Calculated properties

BaHgS2 in R-3m
functional: DFT-PBEsol
formation energy: -1.1 eV per atom

YVSe4 in P-6m2
functional: optB88-vdW
calculated band gap: 0.0 eV

copper aluminum telluride (CuAlTe2) in P3m1
functional: PET-MAD-S 1.6+D3(BJ) (machine-learned potential)
formation energy: -0.3 eV per atom

Ta3Ru2 in P4/mmm, at 1.5 GPa
functional: DFT-PBEsol
volume: 16 Å³ per atom

CTiO4 in I41/amd
functional: DFT-PBE
density: 3.978 g/cm³
mean distance to the nearest neighbour: 1.505 Å
lattice constant a: 6.280 Å
lattice constant c: 5.245 Å
mean distance from the C site to its 6 nearest neighbours: 1.808 Å

Zn2ZrTiO6 in C2/m
functional: MACE-MPA-0 (machine-learned potential)
formation energy: -2.6 eV per atom

CuMnSb in I-4m2
functional: DFT (LDA)
formation energy: 0.3 eV per atom

InGaS2 in P63mc
functional: vdW-DF-cx
bulk modulus: 34 GPa

thortveitite-type YDS, -0.75% biaxial strain in the (100) plane
functional: PET-OMat-S (machine-learned potential)
volume: 13 Å³ per atom
experiment: unstrained Y2Si2O7 (C2/m): volume 12.91 Å³/atom (100 K, diffraction)

CsKPtF6 in F-43m
functional: DFT-PBE
remark: doubtful
lowest optical phonon at the zone centre (negative if imaginary): -55.12 cm⁻¹

alpha-elemental tin
functional: GFN1-xTB (tight binding)
volume: 34 Å³ per atom
experiment: volume 34.19 Å³/atom (diffraction)

ZrFeP in Pnma
functional: DFT-PBE
magnetic moment: 0.0 μB per atom